Simulation summary

| Crystal | Space group | System | lab value | Functional | Result |
|---|---|---|---|---|---|
| TaOCl2 | C2/m | - | - | hybrid DFT (HSE06) | V/N 23 Å3/atom |
| orthorhombic ordered ScSeBr0.5Cl0.5 | Pmm2 | - | - | HSE06+D3 | calculated bandgap 2.2 eV |
| Nb2SnC MAX phase | - | - | - | DFT-PBEsol | thermal pressure coefficient at 300 K (PBEsol) 3.61 MPa/K |
| tetragonal SrPb5Sn2 | I4/mmm | wavelength: 532, thickness: 10 | - | PBEsol, for the best-conducting or the mean polarisation | Epl of the lowest plasmon mode (best-conducting or average polarization) 12.30 eV |
| tetragonal LuPdBC | P4/nmm | - | - | a learned potential, quasi-harmonic to first order, on a structure that the potential relaxed and DFT didn't | average linear thermal expansion coefficient at 300 K (machine-learning potential) 8.6 10⁻⁶/K; mean αL (ML potential, 300–1000 K) 9.6 10⁻⁶/K; thermodynamic Grüneisen parameter at 300 K computed with a machine-learned interatomic potential 1.70; thermal pressure coefficient at 300 K from a machine-learning potential 4.34 MPa/K; αa(300 K) from a machine-learned interatomic potential 10.6 10⁻⁶/K; MLIP-predicted axial thermal expansion coefficient αb at 300 K 10.6 10⁻⁶/K |
| tetragonal InAsO4 | I-4 | - | - | DFT (r2SCAN) | density ρ 3.73 g/cm³; energy above the convex hull of competing phases 133 meV/atom; cohesive energy (E_coh) 4.23 eV atom⁻¹ |
| trigonal SrMg2As2 | P-3m1 | - | - | DFT (r2SCAN) | electron band mass 0.39 m₀ |
| CaPtP | P63/mmc | - | - | linear response in PBEsol | electron-phonon coupling constant λ 0.62 |
| rhombohedral Li2GeTeO6 | R3 | no spin | - | DFT (r2SCAN) | V/N 9 Å3/atom |
| BaCa2P2 | P-3m1 | - | - | DFT (r2SCAN) | enthalpy of formation -1.4 eV atom⁻¹ |
| orthorhombic Pb4Bi2O7 | Fmm2 | - | - | r²SCAN+rVV10 | principal EFG component Vzz at Bi -41.90 10²¹ V/m²; EFG asymmetry parameter η at Bi 0.68; quadrupolar coupling constant CQ of ²⁰⁹Bi 427.52 MHz |
| příbramite (CuSbSe2) | Pnma | - | optical gap = 1.04 eV (taken as an indirect gap, at an unstated temperature, by diffuse reflectance, on a powder) | hybrid DFT (HSE06) | calculated bandgap 0.9 eV |
| cubic RbCdF3 | Pm-3m | - | - | r²SCAN, of the electrons alone, at long wavelengths | refractive index n 1.517; linear birefringence 0.000 |
| La2GeBr2 | R-3m | - | - | HSE06+D3 | V/N 32 Å3/atom |
| orthorhombic NbO2F | Pmma | - | - | r²SCAN, of the electrons alone | refractive index n 2.104; linear birefringence 0.513 |
| orthorhombic Ca7Zn4Ga4 | Immm | - | - | r²SCAN+rVV10 | enthalpy of formation -0.4 eV atom⁻¹ |